[PBE] Ga4PAs2Sb (Pm), on the lattice of In4PAs2Sb (remark: without LO-TO splitting): highest phonon wavenumber at q = 0 (without LO–TO splitting) = 244 1/cm
[r²SCAN+D3(BJ)] GaS, free-standing 2D crystal, in the GaSe lattice (remark: without LO-TO splitting): highest phonon wavenumber at q = 0 (without LO–TO splitting) = 345 1/cm
[PET-OMat-S+D3(BJ) (machine-learned potential)] CdHgCu4Si2Se8 (Pm, monoclinic) (remark: without LO-TO splitting): highest phonon wavenumber at q = 0 (without LO–TO splitting) = 408 1/cm
[PBEsol] Zn2STe (R3m) (remark: without LO-TO splitting): highest phonon wavenumber at q = 0 (without LO–TO splitting) = 309 1/cm
[r²SCAN+rVV10+SOC] BiSbSTe2 (R3m) (remark: without LO-TO splitting): highest phonon wavenumber at q = 0 (without LO–TO splitting) = 206 1/cm
[PET-MAD-S 1.6 (machine-learned potential)] LaYPt4Ge4 (P4mm, tetragonal) (remark: without LO-TO splitting): highest phonon wavenumber at q = 0 (without LO–TO splitting) = 241 1/cm
[r²SCAN+D3(BJ)] YPaO4 (I41/amd), +1.5% biaxial strain in the (001) plane (remark: without LO-TO splitting): highest phonon wavenumber at q = 0 (without LO–TO splitting) = 658 1/cm
[PET-OMat-S (machine-learned potential)] TiHf2Si6 (C222) (remark: without LO-TO splitting): highest phonon wavenumber at q = 0 (without LO–TO splitting) = 359 1/cm
[Stillinger-Weber (force field)] HgZnS2 (R3m), at 4 GPa (remark: without LO-TO splitting): highest phonon wavenumber at q = 0 (without LO–TO splitting) = 472 1/cm
[PBE] rocksalt VC (Fm-3m, cubic) (remark: without LO-TO splitting): highest phonon wavenumber at q = 0 (without LO–TO splitting) = 543 1/cm
[PBE] ZnTe (F-43m), -1% biaxial strain in the (001) plane (remark: without LO-TO splitting): highest phonon wavenumber at q = 0 (without LO–TO splitting) = 176 1/cm; vs expt.: unstrained ZnTe (F-43m): highest zone-centre phonon = 176.8 cm⁻¹ (inelastic neutron scattering at room temperature)
[SevenNet-l3i5 (machine-learned potential)] SbB2N3 (Cmc21) (remark: without LO-TO splitting): highest phonon wavenumber at q = 0 (without LO–TO splitting) = 997 1/cm